Calculated properties

Formula  Symmetry  System  Theory  Remark  Result  experimental value
VO(AsO4)  P21/c  -  HSE06  -  calculated least direct gap 4.00 eV  -
Cs2AgBiCl6 double perovskite  Fm-3m  (221) surface  r²SCAN+rVV10  -  surface energy 0.33 J/m2  -
AgPbSbTe₃  Imm2  -  r²SCAN+rVV10  -  volume 30.0 Å³/atom  -
Ti3VC4  Cmmm  (201) surface  the study of adsorption in HSE06 (starting from r²SCAN's structures)  -  adsorption energy of O by HSE06 0.369 eV  -
Sr₂CaAlO₄F  Fmmm  -  r2SCAN  -  net moment 0.00 μB/atom  -
tin iridium oxide (SnIr₂O₆)  P3̄1m  -  HSE06  -  calculated band gap 0.15 eV  -
PrInS2  R-3m  -  r²SCAN+rVV10  -  volume 27.7 Å³/atom  -
Ca-Mn-Al compound CaMn₃Al₉  C2/m  -  r2SCAN  -  calculated band gap 0.00 eV  -
HfNb2Mo  Immm  (001) surface  r2SCAN  -  surface energy 2.37 J/m2  -
HfHS  R-3m  -  r²SCAN+rVV10  -  shear modulus 34 GPa; Young's modulus 85 GPa  -
(112̄0)-oriented ordered Hf₀.₂₅Zr₀.₇₅ surface  P6₃/mmc  -  r2SCAN  -  surface energy 1.82 J/m2  -
Y₄P₃Se  I4/mmm  -  r2SCAN  -  calculated band gap 0.00 eV  -
magnesium hafnium nitride (MgHf₃N₄)  R3̄m  (011̄8) facet  RPBE  -  adsorption energy of whole N2 in RPBE -0.33 eV  -
bixbyite indium sesquioxide  -  point defect Mg(In)  the study of a defect (r²SCAN, along one configuration coordinate)  -  width of the defect's emission band at half its height, at 300 K 0.61 eV; defect's Huang-Rhys factor 23.7  -
(010)-oriented Cu₂HgSiS₄ surface  Pmn2₁  -  r²SCAN+rVV10  -  surface energy 0.37 J/m2  -
neodymium magnesium tin oxide (Nd₂MgSnO₆)  P2₁/c  -  HSE06  4f levels left out  calculated band gap 5.95 eV  -
PtBiSb  P213  (100) surface  RPBE  -  adsorption energy of CO by RPBE -0.54 eV; adsorption energy of COOH by RPBE 0.00 eV; adsorption energy of CO less that of COOH by RPBE -0.54 eV  -
barium lanthanum copper sulfide (BaLaCuS₃)  Pnma  (100) facet  r²SCAN+rVV10  -  surface energy 0.74 J/m2  -
MgTe (magnesium telluride)  F4̄3m  -  r2SCAN  -  energy of formation -1.06 eV/atom  MgTe (phase not stated): formation enthalpy = -209.3 kJ/mol (298.15 K)
(100)-oriented K₂ZnGeTe₄ surface  I4̄2m  -  r²SCAN+rVV10  -  surface energy 0.33 J/m2  -
lithium zirconium sulfide (Li₄Zr₃S₈)  R3̄m  -  r2SCAN  -  volume 19.1 Å³/atom  -
calcium magnesium oxide (Ca₂₆MgO₂₇)  Fm3̄m  -  r²SCAN0  -  calculated band gap 6.48 eV  -
Mg₂InSbN₄  Pmn2₁  -  HSE06  -  energy of formation -0.30 eV/atom  -
barium uranium sulfide (Ba₂US₆)  P4₂/nmc  -  r2SCAN  with most of the surface rearranged  elongation of the equilibrium shape 1; flatness of the equilibrium shape 1.42  -
La-Pt-Al compound LaPt₂Al₂  P4/nmm  (103) facet  PBEsol  -  surface energy 1.36 J/m2  -
Zr-Pt compound Zr₂Pt  I4/mcm  (111) facet  r2SCAN  -  surface energy 1.93 J/m2  -
ThCr₂Si₂C  P4/mmm  -  r2SCAN  -  volume 14.5 Å³/atom  -
V5Ge3B  P63/mcm  (10-10) surface  r2SCAN  -  surface energy 2.06 J/m2  -
Sr2SiS4  Pnma  -  HSE06  -  calculated band gap 4.15 eV  Sr2SiS4 (monoclinic P21/m): band gap = 4.35 eV (powder, diffuse reflectance)
bismuth zirconium oxide (Bi₂Zr₄O₁₁)  C2/c  -  r2SCAN  -  density 6.22 g/cm³; energy above competing phases 66 meV/atom; cohesive energy 6.40 eV/atom  -
C49 HfSi2  Cmcm  (001) surface  PBEsol  -  work function 4.33 eV  HfSi2 (Cmcm): work function = 4.51 eV (298 K)
Ge₃Sb₄O₁₂  I4̄3d  -  r2SCAN  -  volume 15.5 Å³/atom  -